Task: estimate the HSE result for a two-dimensional structure of MoS2 (molybdenum disulphide) (biaxial in-plane strain ε = +1.6%).
Answer: computed lowest direct band-gap energy E_dir 2.096 eV

Q: What does PBE0 give for AlGaN2 (P3m1, trigonal)?
A: The computed lowest direct band-gap energy E_dir is 4.665 eV.

Q: What does GW (G₀W₀@PBE) give for InN3SiZn (Cc, monoclinic) ((001)-plane biaxial strain: -1.2%)?
A: The computed lowest direct band-gap energy E_dir is 3.031 eV.

Q: What does WC give for LaYO3 (lanthanum yttrium oxide) (P3m1, trigonal) ((11-20)-plane biaxial strain: -3.6%)?
A: The computed lowest direct band-gap energy E_dir is 4.175 eV.

Task: estimate the GW (G₀W₀@PBE) result for fluorite calcium fluoride.
Answer: computed lowest direct band-gap energy E_dir 10.62 eV
As measured, CaF2 (Fm-3m) has a smallest direct gap of 11.7 eV (fluorite, single crystal, Γ15-Γ1 interband transition, above exciton peak, reflection spectra).

Task: estimate the LAK result for Al6NP5 (P31m, trigonal) ((0001)-plane biaxial strain: -1.2%).
Answer: computed lowest direct band-gap energy E_dir 2.616 eV

Q: What does GGA-PBEsol give for BiAlO3 (R3m)?
A: The computed lowest direct band-gap energy E_dir is 1.176 eV.

Q: What does GGA-PBE give for α-sodium disulfide?
A: The computed lowest direct band-gap energy E_dir is 1.705 eV.

Q: What does HSE06@PBE give for Cl5Cs2ISn (I4mm, tetragonal)?
A: The computed lowest direct band-gap energy E_dir is 2.649 eV.

Q: What does PBE0@PBE give for Cd2Ga2O5 (P-3m1, trigonal) (under 2 GPa)?
A: The computed lowest direct band-gap energy E_dir is 2.833 eV.

Task: estimate the GGA-PBE result for CsCl-type cesium bromide.
Answer: computed lowest direct band-gap energy E_dir 4.278 eV
Experimentally, it has a band gap of 7.3 eV.

Q: What does HSE06@PBE give for AsIn4P3 (Amm2, orthorhombic) (+2% uniaxial deformation along [001])?
A: The computed lowest direct band-gap energy E_dir is 0.968 eV.

Task: estimate the HSE06+D3(BJ) result for In2Al3P2As3 (R3m) (at 8 GPa).
Answer: computed lowest direct band-gap energy E_dir 2.051 eV

Task: estimate the mBJ result for BaCaHfO6Zr (I-4, tetragonal) ((100)-plane biaxial strain: -1%).
Answer: computed lowest direct band-gap energy E_dir 4.989 eV

Task: estimate the PBE+D3 result for Al4P3As (Cm) (+2.4% biaxial strain in the (001) plane).
Answer: computed lowest direct band-gap energy E_dir 1.572 eV

Q: What does r²SCAN give for AgAlCl6Cs2 (Fm-3m, cubic)?
A: The computed lowest direct band-gap energy E_dir is 2.887 eV.

Task: estimate the DFT-LDA result for cubic MgO6Pb2Te.
Answer: computed lowest direct band-gap energy E_dir 2.509 eV

Task: estimate the PBE0@PBE result for F3Li2Na (Immm, orthorhombic) (under 4.5 GPa).
Answer: computed lowest direct band-gap energy E_dir 11.01 eV

Q: What does vdW-DF-C09 give for Na3Nb2O9Ta (P-3m1, trigonal) ((0001)-plane biaxial strain: +1%)?
A: The computed lowest direct band-gap energy E_dir is 1.833 eV.

Task: estimate the HSE06@PBE result for BiSe3Tl3 (R3m, rhombohedral).
Answer: computed lowest direct band-gap energy E_dir 1.439 eV

Q: What does GW (G₀W₀@PBE) give for NbO6Rb2Ta (Fm-3m, cubic)?
A: The computed lowest direct band-gap energy E_dir is 2.586 eV.

Task: estimate the vdW-DF-cx result for BN (boron nitride) (Fmm2, orthorhombic).
Answer: computed lowest direct band-gap energy E_dir 4.381 eV
When BN (hexagonal (h-BN), P63/mmc) is measured, the smallest direct gap is 6.45 eV (film, doped, 300 K, photocurrent excitation spectroscopy).

Task: estimate the r²SCAN+D4 result for Ga2SeTe (P3m1, trigonal) (under 8 GPa).
Answer: computed lowest direct band-gap energy E_dir 0.952 eV
In experiments on GaTe0.5Se0.5 (alloy, monoclinic, C2/m), the band gap is 1.8 eV (nanostructure, photoluminescence).

Q: What does GW (G₀W₀@PBE) give for InAl2As3 (P3m1)?
A: The computed lowest direct band-gap energy E_dir is 1.568 eV.